[PBEsol] Sc2YAlO6 (space group P-6m2): mean atomic volume = 12 Å³ per atom
[PBE] TlAlBi2 (space group P4/mmm): mean atomic volume = 29 Å³ per atom
[LDA] rhombohedral SrTiO3 (space group R3m): mean atomic volume = 12 Å³ per atom; vs expt.: SrTiO3 (Pm-3m): volume 11.91 Å³/atom (diffraction)
[MACE-MPA-0 (machine-learned potential)] trigonal BaZrS3 (space group P3m1): mean atomic volume = 26 Å³ per atom
[PET-MAD-S 1.6 (machine-learned potential)] Zr2N2O (space group P21/m): mean atomic volume = 13 Å³ per atom
[PBE+D3(BJ)] trigonal ordered ZnS0.5Se0.5 (space group P3m1): mean atomic volume = 21 Å³ per atom
[MACE-MPA-0 (machine-learned potential)] orthorhombic LuYSc2O6 (space group Imm2): mean atomic volume = 13 Å³ per atom
[PET-OMat-S (machine-learned potential)] rhombohedral Co2Ni2Cu (space group R-3m): mean atomic volume = 11 Å³ per atom
[PBE] orthorhombic LiZr2NiIn (space group Cmmm), -1% biaxial strain in the (001) plane: mean atomic volume = 18 Å³ per atom
[PET-OMat-S (machine-learned potential)] orthorhombic Ni5Al3 (space group Cmmm), -1% biaxial strain in the (001) plane: mean atomic volume = 11 Å³ per atom
[PET-MAD-S 1.6 (machine-learned potential)] tetragonal MoB (space group I41/amd), -1% uniaxial strain along [110]: mean atomic volume = 10 Å³ per atom; vs expt.: unstrained MoB (I41/amd): volume 10.23 Å³/atom (diffraction)
[MACE-MPA-0 (machine-learned potential)] monoclinic SnGeSi10 (space group Cm), -2.4% biaxial strain in the (010) plane: mean atomic volume = 21 Å³ per atom
[PBEsol] ZrWSi2 (space group Pmmm): mean atomic volume = 16 Å³ per atom
[PBE+U] monoclinic NaCrSi3O8 (space group Pc): mean atomic volume = 14 Å³ per atom
[PBE+D3(BJ)] α-SnO (space group P4/nmm), +0.8% biaxial strain in the (100) plane: mean atomic volume = 18 Å³ per atom; vs expt.: unstrained SnO (P4/nmm): volume 18.13 Å³/atom (296 K, diffraction)
[r²SCAN+rVV10] D019 Ti3Al: mean atomic volume = 16 Å³ per atom; vs expt.: volume 16.72 Å³/atom (300 K, diffraction)
[r2SCAN] cubic TiO2 (space group Fm-3m), at 6 GPa: mean atomic volume = 9 Å³ per atom; vs expt.: TiO2 (P42/mnm) at ambient pressure: volume 10.41 Å³/atom (diffraction)
[PBE] La2ScLuO6 (space group P4/mmm): mean atomic volume = 14 Å³ per atom
[PET-MAD-S 1.6 (machine-learned potential)] tetragonal ZrS2 (space group I41/amd): mean atomic volume = 24 Å³ per atom
[PET-MAD-S 1.6 (machine-learned potential)] ZrHfSiGe (space group Pmm2): mean atomic volume = 18 Å³ per atom
[SevenNet-l3i5 (machine-learned potential)] hexagonal ScFe5 (space group P6/mmm), at 2 GPa: mean atomic volume = 13 Å³ per atom
[PET-OMAD-S (machine-learned potential)] rhombohedral Al7P2As5 (space group R3m): mean atomic volume = 22 Å³ per atom
[PBE] Nb (space group Im-3m): mean atomic volume = 18 Å³ per atom; vs expt.: volume 18.07 Å³/atom (diffraction)
[PBEsol] omega-phase Ti: mean atomic volume = 16 Å³ per atom; vs expt.: Ti (P63/mmc): volume 17.66 Å³/atom (diffraction)
[PBE] hexagonal V2Rh3Pd3 (space group P63/mmc): mean atomic volume = 14 Å³ per atom
[PET-OMat-S (machine-learned potential)] rhombohedral GaAl3As3Sb (space group R3m): mean atomic volume = 25 Å³ per atom
[SevenNet-0 (machine-learned potential)] Sr2BiNbO6 (space group Pmm2): mean atomic volume = 18 Å³ per atom
[PBE] tetragonal NaBiTe2 (space group P4/mmm): mean atomic volume = 32 Å³ per atom
[PBE] Ruddlesden-Popper Ba2PbO4: mean atomic volume = 18 Å³ per atom; vs expt.: volume 17.44 Å³/atom (diffraction)
[PBE] monoclinic ordered Zr0.5Ti0.5O2 (space group C2/m), -1.5% biaxial strain in the (001) plane: mean atomic volume = 13 Å³ per atom
[SevenNet-l3i5 (machine-learned potential)] monoclinic PdIr3Ge2Si2 (space group Pm): mean atomic volume = 15 Å³ per atom
[GFN1-xTB (tight binding)] monoclinic CoNi3Si4 (space group Pm): mean atomic volume = 13 Å³ per atom